Calculated properties

ZrTiO4 (zirconium titanate) [#4]; PET-OMAD-S (machine-learned potential); average volume per atom 10.6 A^3/atom
Ta2O5 (ditantalum pentoxide) [#65]; GGA-PBE; average volume per atom 14.1 A^3/atom; vs experimental value: Ta2O5 (Pmmm): volume = 12.73 Å³/atom (diffraction)
CsO [Immm]; GGA-PBEsol; average volume per atom 25.1 A^3/atom; vs experimental value: volume = 26.11 Å³/atom (diffraction)
CuBiO3 [R-3c]; GGA-PBE; average volume per atom 13.7 A^3/atom